Calculated properties

r²SCAN+rVV10 predicts that SrMg₂In₂ (I4/mmm) has a density of 4.38 g/cm³, an energy above competing phases of -1 meV/atom, a cohesive energy of 2.55 eV/atom and a states at Fermi level of 0.53 per eV per atom. DFT-r2SCAN gives interstitial P in V8C7 (P4332) a binding energy of one added P atom of -2.65 eV, a volume that one added P atom takes up of 10.4 Å³ and a change of the cell's net moment with one P atom added of 0.00 μB. DFT-r2SCAN predicts that C15 HfFe₂ has a net magnetic moment of 1.2 μB/atom. In the lab, it shows a saturation moment per atom of 0.973 μB (MgCu2 type). the study of a defect (r²SCAN, against HSE06's band edges) predicts that the Co_{Si} defect in moissanite-6H (carborundum) has a defect's formation energy in mid-gap, under the growth that favours it of 3.77 eV. DFT-r2SCAN gives Dy₄Sb₃Se (Cmmm) a density of 8.07 g/cm³, an energy above competing phases of 5 meV/atom and a states at Fermi level of 0.23 per eV per atom. DFT-r2SCAN predicts that Pr4Cu3Bi8 (P-4m2) has a volume of 28 Å³/atom. DFT-r2SCAN predicts that Sc₂MgN (R-3m) (ISPIN = 1) has a density of 3.01 g/cm³, a cohesive energy of 4.72 eV/atom and a states at Fermi level of 0.647 per eV per atom. DFT-PBEsol predicts that InGe₂Sb (I-42d) has a net magnetic moment of 0.0 μB/atom. r²SCAN+rVV10 predicts that BaAs2Se4 (P21/c) has a density of 5.19 g/cm³, an energy above competing phases of 14 meV/atom and a cohesive energy of 3.56 eV/atom. G0W0 with spin-orbit coupling predicts that Li₂BaSnS₄ (I-42m) has a theoretical band gap of 4.3 eV. In experiments on it, the band gap is 3.07 eV (tetragonal). DFT-r2SCAN gives the (30-2) face of monoclinic LaPt₂Ge₂ (P2₁/c) a work function of 4.0 eV. DFT-r2SCAN gives Ba₂Sr₂Au₃ (I2₁3) a formation energy of -0.7 eV/atom. DFT-r2SCAN gives Cu3Al (Pmmn) a volume of 12 Å³/atom. DFT-r2SCAN predicts that Ca₄IrO₆ (R-3c) has a bulk modulus of 121 GPa. DFT-r2SCAN gives LiRh₂Sb (Fm-3m) a formation energy of -0.6 eV/atom. r²SCAN+U predicts that Rb₂MnV₂O₇ (P4₂/mnm) has a shear modulus of 16 GPa and a Young's modulus of 42 GPa. r²SCAN+rVV10 predicts that 4H-stannic sulfide (P6₃mc) has a density of 4.38 g/cm³, an energy above competing phases of -86 meV/atom and a cohesive energy of 3.73 eV/atom. In experiments on SnS2 (P-3m1), the cohesive energy is 3.49 eV per atom (heats of formation). In experiments on SnS2 (α), the density is 4.5 g/cm³. r²SCAN+rVV10 predicts that the (001) face of SnSi₃ (P-4m2) (remark: may be polar) has a surface energy of 1.2 J/m2. r²SCAN+rVV10 predicts that IrNb₉S₂₀ (P-1) has a barrier to sliding of 2.69 meV/Å² and a barrier to sliding, at the harder gap if there are two of 2.69 meV/Å². the Wannier-Mott model (on r²SCAN's masses and permittivity) gives PbIn₂O₅ (Cmcm) (remark: by the Wannier-Mott model) a theoretical binding energy of the exciton that the optical gap counts of 0.10 eV. r²SCAN+rVV10 predicts that Ba₂Bi₂O₅ (P2₁/c) has a density of 7.79 g/cm³, an energy above competing phases of -37 meV/atom and a cohesive energy of 4.80 eV/atom. DFT-r2SCAN gives the (10-1) face of PbMg₄Ti₅O₁₆ (Cm) a surface energy of 1.0 J/m2. DFT-r2SCAN gives Ca3In2As4 (Pnnm) a theoretical band gap of 0.7 eV. r²SCAN+rVV10 predicts that the (103) face of pirquitasite (AZTS) (I-4) has a surface energy of 0.7 J/m2. DFT-r2SCAN gives the (001) face of RhGa₅ (I4/mcm) a surface energy of 0.9 J/m2. DFT-r2SCAN predicts that La₂Au₁₂Ga₇ (P-3) has a bulk modulus of 105 GPa. DFT-r2SCAN predicts that the (111) face of HfTa₃N₆ (Ia-3) has a surface energy of 1.4 J/m2. DFT-r2SCAN predicts that Rh₂Sn (Pnma) has a volume of 16 Å³/atom. In the lab, Rh2Sn (Pnma) shows a volume of 15.94 Å³/atom (diffraction). DFT-r2SCAN gives Na₄Ge₂Te₅ (P-1) a bulk modulus of 17 GPa. r²SCANh gives Y₁₇Ir₆AsO₃₆ (P1) a formation energy of -3.0 eV/atom. r²SCAN+rVV10 predicts that LiCd₂GaTe₄ (I-4) has a volume of 32 Å³/atom. DFT-r2SCAN gives CuAl2-type iron digermanide a formation energy of 0.1 eV/atom.